Calculated properties

r2SCAN+rVV10 gives the (11-1) surface of Cu2Al2Se3S (C2) a surface energy of 0.7 J/m2.

hybrid DFT (HSE06) gives Sr4Ti3O10 (I4/mmm) a calculated band gap of 3.4 eV. Measurements on Sr4Ti3O10 (I4/mmm) find a band gap of 3.39 eV (film, 49.3 nm, in the basal plane, ellipsometry and reflectivity).

DFT (r2SCAN) predicts that Rh3Pb2Se2 (R-3m) has a magnetic moment of 0.0 μB/atom.

AFQMC on cohesion (with the RPA's size correction) predicts that Ga2AlPSe3 (Cm) has a cohesive energy by AFQMC of 3.732 eV per atom and a share of the cohesive energy that comes from correlation of 42 %.